| Compound | Symmetry | Case | Method | Remark | Volume [Å3/atom] | experiment |
|---|---|---|---|---|---|---|
| AgCuGeTe4Zn | I-4, No. 82 | - | SOGGA | - | 27.7 | - |
| Co3NbRuTa | R3m, No. 160 | biaxially strained by +2.4% in the (11-20) plane | PBEsol | - | 13.3 | - |
| orthorhombic iridium monosilicide | - | +3% [010] uniaxial strain | PBEsol | - | 14.2 | unstrained IrSi (Pnma): volume 13.99 Å³/atom (diffraction) |
| Cd2S3Te2Zn3 | R3m, No. 160 | - | PBEsol | - | 24.8 | - |
| KLiO4Se | Imm2, No. 44 | ordered variant in Imm2 | MACE-MPA-0 (machine-learned potential) | - | 21.6 | - |
| ruthenium monoboride (RuB) | P-6m2, No. 187 | - | PBEsol | - | 9.9 | - |
| Fe2Ru9Cu | P4/mmm | - | r²SCAN | doubtful | 13.3 | - |
| CuPt-ordered AsGa2P | - | pressure: 1.5 GPa | r²SCAN | - | 21.1 | - |
| Al9Cu4Ni2 | P-3m1, No. 164 | pressure: 10 GPa | MS-PBEl | - | 13.3 | - |
| BaSrHfS4 | Cmmm | -0.5% biaxial strain in the (001) plane | HSE06 | - | 26.5 | - |
| antiperovskite Ca3SnO | Pm-3m | -1.5% uniaxial strain along [111] | r²SCAN-L | - | 22.0 | unstrained Ca3SnO (Pm-3m): volume 22.59 Å³/atom (diffraction) |
| Cu6Sn | R-3m, No. 166 | - | GFN1-xTB (tight binding) | - | 14.1 | - |